DFT results

When SiO2 (P42/mnm) is measured, the optical gap is 8.75 eV (single crystal, 290 K, optical absorption threshold). PBEsol predicts that low quartz (silica) has a computed smallest direct gap of 5.991 eV.

Experiment gives unstrained TiO2 (anatase, I41/amd) a smallest direct gap of 3.5 eV. PBE gives TiO2 (P21/c) (on the lattice of HfO2) a computed smallest direct gap of 2.537 eV.

PW91 gives SnGeSi<sub>2</sub>O<sub>8</sub> (C2) a computed smallest direct gap of 2.943 eV.

As measured, As2S3 (phase not stated) has a smallest direct gap of 2.9 eV (single crystal, 10 K, strong direct-transition edge, optical absorption). HSEsol gives As2S3 (R-3m) a computed smallest direct gap of 1.098 eV.